Calculated properties

Task: estimate the DFT-PBE result for TiWC (space group P3m1).
Answer: average DOS within approximately ±0.2 eV of the Fermi level 0.327 states/eV per atom and mean Fermi speed 2.189 10⁵ m/s

Q: What does DFT-PBEsol give for Ti2Mo (space group P-3m1) (on the lattice of W2Mo)?
A: The average DOS within approximately ±0.2 eV of the Fermi level is 1.344 states/eV per atom, the mean Fermi speed is 2.742 10⁵ m/s, the polarization-averaged intraband plasma energy is 4.970 eV, the ωp (basal plane) is 4.295 eV, the c-axis unscreened plasma energy is 6.101 eV and the orientationally averaged ρλ figure of merit is 7.470 10⁻¹⁶ Ω m².

Q: What does DFT (LDA) give for AuBiIn (space group F-43m)?
A: The average DOS within approximately ±0.2 eV of the Fermi level is 0.585 states/eV per atom and the mean Fermi speed is 8.160 10⁵ m/s.

Q: What does LAK give for D022 TiAl3 (space group I4/mmm)?
A: The average DOS within approximately ±0.2 eV of the Fermi level is 0.386 states/eV per atom and the mean Fermi speed is 5.232 10⁵ m/s.

Q: What does DFT (LDA) give for B19 WIr (biaxial ε∥ = +0.75%, (001) plane)?
A: The average DOS within approximately ±0.2 eV of the Fermi level is 0.609 states/eV per atom and the mean Fermi speed is 5.914 10⁵ m/s.

Q: What does DFT (LDA) give for AgCuAl (space group F-43m)?
A: The average DOS within approximately ±0.2 eV of the Fermi level is 0.371 states/eV per atom, the mean Fermi speed is 11.65 10⁵ m/s, the arithmetic mean of the Voigt and Reuss shear moduli is 10.32 GPa, the Hill Young's modulus EH is 30.04 GPa, the elastic stiffness constant C11 is 127.2 GPa and the elastic stiffness constant C12 is 102.0 GPa.

Task: estimate the DFT (LDA) result for Ta2VN3 (space group P-6m2).
Answer: average DOS within approximately ±0.2 eV of the Fermi level 0.097 states/eV per atom

Task: estimate the DFT-PBEsol result for hcp Cd (space group P63/mmc).
Answer: average DOS within approximately ±0.2 eV of the Fermi level 0.220 states/eV per atom, mean Fermi speed 14.26 10⁵ m/s, polarization-averaged intraband plasma energy 8.044 eV, ωp (basal plane) 7.816 eV, c-axis unscreened plasma energy 8.483 eV and orientationally averaged ρλ figure of merit 11.96 10⁻¹⁶ Ω m²

Task: estimate the RPBE result for TaMoCS (space group P3m1).
Answer: average DOS within approximately ±0.2 eV of the Fermi level 0.433 states/eV per atom and mean Fermi speed 5.209 10⁵ m/s

Q: What does DFT-PBE give for NbWAlC (space group P63mc)?
A: The average DOS within approximately ±0.2 eV of the Fermi level is 0.415 states/eV per atom.

Q: What does DFT-r2SCAN give for W2Al3 (space group I4/mmm)?
A: The average DOS within approximately ±0.2 eV of the Fermi level is 0.434 states/eV per atom, the arithmetic mean of the Voigt and Reuss shear moduli is 72.72 GPa, the Hill Young's modulus EH is 190.4 GPa, the elastic stiffness constant C11 is 201.4 GPa, the elastic stiffness constant C12 is 165.5 GPa and the elastic stiffness constant C13 is 114.2 GPa.

Task: estimate the DFT-PBEsol result for Nb2AlC MAX phase (space group P63/mmc).
Answer: average DOS within approximately ±0.2 eV of the Fermi level 0.396 states/eV per atom

Task: estimate the DFT-r2SCAN result for Nb2CSi (space group P-6m2) (lattice fixed to that of W2CSi).
Answer: average DOS within approximately ±0.2 eV of the Fermi level 0.506 states/eV per atom, mean Fermi speed 2.899 10⁵ m/s, polarization-averaged intraband plasma energy 3.345 eV, ωp (basal plane) 3.654 eV, c-axis unscreened plasma energy 2.619 eV and orientationally averaged ρλ figure of merit 14.59 10⁻¹⁶ Ω m²

Q: What does DFT-PBEsol give for B2 YAu (space group Pm-3m)?
A: The average DOS within approximately ±0.2 eV of the Fermi level is 0.604 states/eV per atom, the mean Fermi speed is 6.065 10⁵ m/s, the arithmetic mean of the Voigt and Reuss shear moduli is 34.27 GPa, the Hill Young's modulus EH is 91.94 GPa, the elastic stiffness constant C11 is 135.8 GPa and the elastic stiffness constant C12 is 76.91 GPa.

Task: estimate the DFT-r2SCAN result for TiNbC2 (space group R-3m) (lattice fixed to that of TiCrC2).
Answer: average DOS within approximately ±0.2 eV of the Fermi level 0.262 states/eV per atom and mean Fermi speed 7.235 10⁵ m/s

Q: What does DFT-PBEsol give for YPb3 (space group Pm-3m) (remark: doubtful)?
A: The average DOS within approximately ±0.2 eV of the Fermi level is 0.538 states/eV per atom and the mean Fermi speed is 6.070 10⁵ m/s.

Task: estimate the DFT-PBEsol result for ordered Nb0.5Ta0.5 (space group Pm-3m).
Answer: average DOS within approximately ±0.2 eV of the Fermi level 1.447 states/eV per atom, mean Fermi speed 5.438 10⁵ m/s, arithmetic mean of the Voigt and Reuss shear moduli 51.51 GPa, Hill Young's modulus EH 142.0 GPa, elastic stiffness constant C11 273.4 GPa and elastic stiffness constant C12 155.2 GPa

Task: estimate the DFT-r2SCAN result for Ru2RhNi (space group P3m1).
Answer: average DOS within approximately ±0.2 eV of the Fermi level 1.121 states/eV per atom, mean Fermi speed 3.579 10⁵ m/s, polarization-averaged intraband plasma energy 6.574 eV, ωp (basal plane) 6.801 eV, c-axis unscreened plasma energy 6.095 eV and orientationally averaged ρλ figure of merit 5.634 10⁻¹⁶ Ω m²

Q: What does DFT-r2SCAN give for AlB2-type ZrB2 (space group P6/mmm) (+0.5% biaxial strain in the (10-10) plane)?
A: The average DOS within approximately ±0.2 eV of the Fermi level is 0.100 states/eV per atom, the E(ε) − E(0) is 0.957 meV/atom and the ⟨σ∥⟩ (tension positive) is 2.963 GPa.

Task: estimate the DFT-PBE result for Hf2Si (space group I4/mcm) (lattice fixed to that of Ta2Si).
Answer: average DOS within approximately ±0.2 eV of the Fermi level 0.402 states/eV per atom

Task: estimate the DFT-r2SCAN result for C15 HfW2 (space group Fd-3m).
Answer: average DOS within approximately ±0.2 eV of the Fermi level 0.392 states/eV per atom

In experiments on W (Im-3m), the plasma energy is 6.41 eV (Drude fit by eye to infrared optical constants). In experiments on W (Im-3m), the product of resistivity and mean free path is 10.1 10⁻¹⁶ Ω m² (film, by Fuchs' model, Fuchs-Sondheimer fit of resistivity against thickness).
Task: estimate the DFT-PBEsol result for W (space group Im-3m).
Answer: average DOS within approximately ±0.2 eV of the Fermi level 0.463 states/eV per atom, mean Fermi speed 8.253 10⁵ m/s, polarization-averaged intraband plasma energy 7.821 eV and orientationally averaged ρλ figure of merit 7.885 10⁻¹⁶ Ω m²

Task: estimate the RPBE result for Hf2ZrNbN4 (space group I-4m2).
Answer: average DOS within approximately ±0.2 eV of the Fermi level 0.395 states/eV per atom

Task: estimate the WC result for breithauptite (NiSb) (space group P63/mmc) (pressurized to 10 GPa).
Answer: average DOS within approximately ±0.2 eV of the Fermi level 0.450 states/eV per atom

Q: What does DFT-r2SCAN give for TaNbCN (space group P3m1)?
A: The average DOS within approximately ±0.2 eV of the Fermi level is 0.472 states/eV per atom and the mean Fermi speed is 4.144 10⁵ m/s.

Task: estimate the DFT-PBEsol result for CaNi2As2 (space group I4/mmm) (lattice fixed to that of BaNi2As2).
Answer: average DOS within approximately ±0.2 eV of the Fermi level 0.754 states/eV per atom

Q: What does DFT-PBE give for Y2C (space group R-3m) (biaxial ε∥ = +1.5%, (0001) plane)?
A: The average DOS within approximately ±0.2 eV of the Fermi level is 0.959 states/eV per atom, the mean Fermi speed is 2.073 10⁵ m/s, the E(ε) − E(0) is 5.755 meV/atom and the ⟨σ∥⟩ (tension positive) is 2.604 GPa.

Task: estimate the LDA (VWN) result for AuCu3-type ScIn3.
Answer: average DOS within approximately ±0.2 eV of the Fermi level 0.490 states/eV per atom

Q: What does LDA+SOC give for Ta2Si (space group I4/mcm)?
A: The average DOS within approximately ±0.2 eV of the Fermi level is 0.453 states/eV per atom.

Q: What does vdW-DF-cx give for L21 AuAgZn2?
A: The average DOS within approximately ±0.2 eV of the Fermi level is 0.230 states/eV per atom, the mean Fermi speed is 14.72 10⁵ m/s, the arithmetic mean of the Voigt and Reuss shear moduli is 40.03 GPa, the Hill Young's modulus EH is 110.3 GPa, the elastic stiffness constant C11 is 163.1 GPa and the elastic stiffness constant C12 is 143.2 GPa.

Task: estimate the revPBE result for Lu (space group P63/mmc) (+2% biaxial strain in the (0001) plane).
Answer: average DOS within approximately ±0.2 eV of the Fermi level 1.611 states/eV per atom and mean Fermi speed 3.157 10⁵ m/s

Task: estimate the DFT-r2SCAN result for Ti2InC (space group P63/mmc).
Answer: average DOS within approximately ±0.2 eV of the Fermi level 0.291 states/eV per atom